LiNaMoO4 (I-4, #82) | r2SCAN (remark: doubtful) | hole mass (harmonic mean over directions) 6.957 m_e
PtZn2Cu (Cmmm) | MS2 | energy of formation -0.34 eV/atom
CuGeNS (P63mc) | SevenNet-0 (machine-learned potential) | energy of formation 0.59 eV/atom
TaRhRuCu (F-43m) | r2SCAN | volume 14.2 Å³/atom
CoAsO4 (C2/m), +2.4% biaxial strain in the (100) plane | r²SCAN+rVV10 | volume 10.5 Å³/atom
W2IrPt (Pmmm) | PBEsol | phonon-limited resistivity at 300 K 17.8 μΩ cm
NbPdGe (P-62m, #189) | HSE06 | volume 15.7 Å³/atom
Ra2Mg4Se5S (C2, #5) | PET-MAD-S 1.6 (machine-learned potential) | volume 26.9 Å³/atom
WIn2BiO8 (Cmmm, #65) | HSE06 | density of states within about 0.4 eV of the Fermi level 0.095 states/eV per atom
CsCuSe (Cmcm, #63), -1.2% [100] uniaxial strain | MACE-MPA-0+D3(BJ) (machine-learned potential) (remark: without LO-TO splitting) | top optical phonon 324 cm-1
Y2ZrN3 (I4/mmm, #139) | PBEsol | lowest optical phonon at the zone centre (negative if imaginary) 166.6 cm⁻¹
Cs2PoBr5Cl (I4mm, #107) | r2SCAN | density 4.434 g/cm³ | mean distance to the nearest neighbour 2.994 Å | lattice constant a 7.842 Å | lattice constant c 11.08 Å | mean distance from Br to its nearest neighbour 2.773 Å | mean distance from Cl to its nearest neighbour 2.623 Å
Ca4AlGa3O10 (Fmm2, #42) | r2SCAN | mean electron mass 0.35 m_e
KTaAs2 (I-42d, #122), -0.8% (001) biaxial strain | PET-OMat-S (machine-learned potential) | volume 34.7 Å³/atom
GaAlS2Se (Cm, #8) | PBEsol (remark: without LO-TO splitting) | top optical phonon 487 cm-1
thortveitite-type In2Si2O7, -1% [001] uniaxial strain | PBEsol | lowest optical phonon at the zone centre (negative if imaginary) 105.6 cm⁻¹
GeSiC2 (P-4m2), at 4 GPa | r2SCAN (remark: without LO-TO splitting) | top optical phonon 813 cm-1
Y2Rh2Sb (Immm) | PET-OMat-S (machine-learned potential) | lowest optical phonon at the zone centre (negative if imaginary) 75.62 cm⁻¹
RbAlS2 (C2/c) | r2SCAN | mean electronic relative permittivity 3.228 | long-wavelength refractive index (mean over directions) 1.797
A15 V3Al, +1.5% [110] uniaxial strain | mBEEF (remark: doubtful: the cell isn't fully relaxed) | density of states within about 0.2 eV of the Fermi level 1.204 states/eV per atom | spin polarisation near the Fermi level -20.89 % | largest spin moment on one atom 0.482 μB | energy relative to the unstrained cell 2.224 meV/atom | uniaxial stress, positive in tension -0.635 GPa
ZrNi2 (Fd-3m) | HSE06 (remark: doubtful: it includes the strain energy of another functional's geometry) | energy of formation -0.30 eV/atom
TaCo2Ni (P4/mmm, #123) | LDA (VWN) | density of states within about 0.2 eV of the Fermi level 0.829 states/eV per atom | mean Fermi velocity 2.119 10⁵ m/s | spin polarisation near the Fermi level -32.01 % | largest spin moment on one atom 0.314 μB
PtTe2 (P-3m1), -1% uniaxial strain along [11-20] | PET-OMat-S (machine-learned potential) (remark: without LO-TO splitting) | top optical phonon 172 cm-1
Hg5SSeTe3 (R3m, #160), -2% [0001] uniaxial strain | HSE06 | calculated band gap 0.00 eV
MgGeN2 (R-3m, #166), ε_biax = -3% in the (10-10) plane, all other strains zero | r²SCANh | calculated band gap 4.03 eV; vs experimental value: MgGeN2 (Pna21): band gap = 4.28 eV (film, optical transmittance)
InGa3P3Sb (R3m, #160), ε_biax = +1% in the (0001) plane, all other strains zero | SevenNet-0 (machine-learned potential) (remark: without LO-TO splitting) | top optical phonon 338 cm-1
Pt2CuZn (Pmmm, #47) | LDA | density of states within about 0.2 eV of the Fermi level 0.356 states/eV per atom | mean Fermi velocity 7.050 10⁵ m/s
AgInSe2 (R-3m, #166), +1.5% (11-20) biaxial strain | PBEsol (remark: without LO-TO splitting) | top optical phonon 161 cm-1; vs experimental value: unstrained AgInSe2 (I-42d): highest zone-centre phonon = 219 cm⁻¹ (single crystal, polarised far-infrared reflectivity at room temperature)
AgCuSc2Se4 (I-42m, #121) | AM05+U | calculated band gap 1.49 eV
GaAg3 (Pm-3m, #221) | HSE06 (remark: without LO-TO splitting) | top optical phonon 154 cm-1
RhPtAs (F-43m, #216) | r2SCAN | calculated band gap 0.00 eV
Sr2RuGaN (P4/mmm, #123) | SevenNet-l3i5 (machine-learned potential) | energy of formation -0.28 eV/atom